First-principles data

[GGA-PBE] Ba2PbTiO6 (space group Fm-3m, no. 225): compression modulus = 131 GPa
[r2SCAN meta-GGA] UIr2Be2 (space group I4/mmm, no. 139): ΔE_f = -0.4 eV/atom
[r2SCAN+rVV10] Cs2SnSb2 (space group Ibam): total magnetic moment per atom = 0.0 Bohr magnetons per atom
[r2SCAN+D4] BiTeI (space group P3m1, no. 156): ΔE_f = -0.4 eV/atom [experiment: formation enthalpy -82.58 kJ/mol (298 K, EMF data of Aliev and Babanly 2008)]
[r2SCAN meta-GGA] monoclinic FeNbO4 (space group P2/c, no. 13): volume per atom = 11 A^3/atom [experiment: volume 10.82 Å³/atom (diffraction)]
[r2SCAN+rVV10] SrAl4Te7 (space group Pmn21, no. 31): ΔE_f = -0.7 eV/atom
[r2SCAN+U] Cr2TaO6 (space group P21, no. 4): volumetric mass density = 6.77 g/cc
[GGA-PBE] K3BiS4 (space group I-43m, no. 217): volume per atom = 31 A^3/atom
[r2SCAN+U+rVV10] CoRuBr6 (space group C2, no. 5) (remark: the magnetic order is undecided): maximum local moment m_max = 2.63 Bohr magnetons, μ_0M = 0.00 T
[r2SCAN meta-GGA] LiPtSb (space group F-43m): ΔE_f = -0.7 eV/atom
[r2SCAN+rVV10] Mg3V2O6 (space group C2/m, no. 12): computed lowest direct bandgap = 0.56 eV
[r2SCAN meta-GGA] MgOsSi (space group I4mm, no. 107): volume per atom = 15 A^3/atom